Computed values

Within Eliashberg theory (on r2SCAN's linear response, with PBEsol's spin-orbit correction), KAu3In4 (P4/mmm) is found to have a linear specific heat coefficient γel (r2SCAN, incl. any SOC correction) of 11.74 mJ/(mol K²), a r2SCAN superconducting critical temperature from the anisotropic Eliashberg equations with any spin–orbit coupling (SOC) correction applied of 0.6 K, an electron-phonon coupling constant of 0.54, a Tc (isotropic Migdal–Eliashberg) of 0.6 K, a clean-limit λL (r2SCAN, SOC-corrected where applicable) of 47 nm and a ξ_clean (r²SCAN, incl. spin-orbit coupling correction, if any) of 1133 nm.
Zr3O (No. 167) was studied in r2SCAN, from the optical spectrum, where its Drude plasma energy ħω_p equals 2.13 eV.
Within r²SCAN, TlGaO2 (No. 46) is found to have a bulk modulus K of 74 GPa.
Within HSE06+D3, Li3RhH4 (No. 63) is found to have a magnetization M of 0.00 μ_B/atom.
Within r²SCAN, Ca4CdSe5 (No. 160) is found to have a calculated electronic band gap of 2.05 eV.
Experimentally, In4Se3 (Pnnm) has a thermal conductivity of 1 W/(m K) (polycrystal, 298 K, spark plasma sintered, micron-sized grains). tetraindium triselenide (No. 58) was studied in Boltzmann equation in r2SCAN, where its relative coherence contribution to the lattice thermal conductivity at 300 K (BTE, r2SCAN) equals 17.00 %, its ratio of κL in the most conductive direction to that in the least conductive at 300 K (Boltzmann transport, r²SCAN) equals 2.57, its smallest principal value of the lattice thermal conductivity tensor at 300 K from the Boltzmann transport equation with r²SCAN equals 0.43 W/(m K), its average relative linewidth ⟨Γ/ω⟩ at 300 K from the r2SCAN phonon Boltzmann equation equals 4.00 % and its r2SCAN direction-averaged lattice thermal conductivity κL at 300 K equals 0.71 W/(m K).
Within r²SCAN, K2NaAlAs2 (No. 72) is found to have a phononic thermal conductivity κph parallel to the crystallographic a axis at 300 K from the BTE at the r2SCAN level of 2.06 W/(m K), a b-axis κl at T = 300 K obtained by solving the BTE with the r²SCAN functional of 1.23 W/(m K), a c-axis lattice thermal conductivity at 300 K from the Boltzmann transport equation with r2SCAN of 3.20 W/(m K), a r2SCAN BTE mean free path Λ50 at 50% thermal conductivity accumulation at 300 K of 17.0 nm, an average LTC at 300 K excluding isotope scattering, from r2SCAN Boltzmann transport calculations of 2.17 W/(m K) and a Γ_4ph/Γ_total of heat-carrying phonons at 300 K (r2SCAN, BTE) of 10.9 %.
Within HSE06, AgZrF6 (No. 87) is found to have a calculated electronic band gap of 3.00 eV.
Y5Mo2O12 (C2) was studied in Boltzmann equation in r2SCAN+U, where its coherence fraction κC/κL at 300 K (r2SCAN+U, BTE) equals 37.00 % and its mean relative phonon linewidth at 300 K (r2SCAN+U) equals 7.4 %.
The (10-11) face of Bi6MgO12 (No. 148) was studied in r²SCAN, where its surface energy γ equals 0.14 J/m².
In the lab, YB6 (Pm-3m) shows a bulk modulus of 165.9 GPa (cubic CaB6-type, 300 K, synchrotron X-ray diffraction in diamond anvil cell). Within r²SCAN, YB6 (Pm-3m) is found to have a bulk modulus K of 180 GPa.
Within r²SCAN, LiRuO2 (No. 58) is found to have a magnetization M of 0.04 μ_B/atom.
Experimentally, Na2UO4 (orthorhombic, Fmmm) has a density of 5.51 g/cm³. Within r²SCAN, alpha-sodium monouranate is found to have a density of 5.97 g cm⁻³, an E_hull (compound itself excluded from the hull) of -28 meV atom⁻¹ and a cohesive energy of 5.53 eV per atom.
Ca2BiO2(AsO4) (No. 36) was studied in r²SCAN, where its E_f equals -2.30 eV per atom.
The (011) face of NiIr2 (No. 71) (spin-paired calculation) was studied in r²SCAN, where its surface energy γ equals 2.76 J/m².
Within r²SCAN, the (001) face of Ag2AsSe3 (No. 2) is found to have a surface energy γ of 0.17 J/m².